rVV10 predicts that tetradymite-type Sb2SeTe2 [R-3m, No. 166] has an average volume per atom of 32 Å³ per atom. As measured, Sb2SeTe2 (R-3m) has a volume of 30.32 Å³/atom (302 K, diffraction).